First-principles data

When MoTiPdS₆ (Cm) is calculated with r²SCAN+D3(BJ), the cell parameter a is 11.64 angstrom, the b is 3.174 angstrom and the c-axis length is 9.747 angstrom.

When Cd2Hg2SeTe3 (R3m) is calculated with PBE, the cell volume per atom is 34.9 Å3/atom.

We ran rSCAN on beta-antimony tetroxide(100) surface (film thickness 8.7 Å) and found that its calculated band gap is 0.00 eV. Experiment gives bulk SbO2 (phase not stated) an optical gap of 2.95 eV (UV spectroscopy).

We ran PBEsol on Ga₅InAs₆ (Pmm2) and found that its cell parameter a is 4.065 angstrom, its b is 12.22 angstrom and its c-axis length is 5.748 angstrom.

We ran r²SCAN on Cd₂SrP₂ (C2/m) and found that its cell volume per atom is 24.0 Å3/atom.

We ran LDA on rutile magnesium fluoride(110) surface (film thickness 16.4 Å) and found that its electron affinity is 3.36 eV.

When a Cd_Sn center (site 2 of 2) in Sn₂Zn₃Ag₃ (Pmm2) (1 out of 8) is calculated with PBE, the substitution energy is -0.26 eV.

We ran r²SCAN+rVV10 on a sheet of beta-PbO (Pbcm) (1 layer) and found that its E_vac − E_VBM is 5.07 eV.

We ran PBEsol on a (110) slab of barium telluride (≈10-Å-thick layer) and found that its calculated band gap is 1.48 eV.

We ran rev-vdW-DF2 on a 2D slab of GeBi₂Te₄ (R3̄m) (2L) and found that its mean nearest-neighbor separation is 3.042 angstrom, its z_max − z_min of the atomic positions is 24.88 angstrom and its average spacing between adjacent layers is 13.85 angstrom.

We ran PBE on ilmenite-type sodium niobate(101̄1) surface (R3̄) (film thickness 8.9 Å) and found that its calculated minimum direct energy gap is 3.970 eV. In experiments on bulk NaNbO3 (Pbcm), the smallest direct gap is 4.45 eV (295 K, spectroscopic ellipsometry).

When the (110) surface of Ta2O5 (Cmmm) (11.1 Å film) is calculated with optB88-vdW, the calculated band gap is 2.28 eV. Experiment gives bulk Ta2O5 (phase not stated) a band gap of 3.9 eV.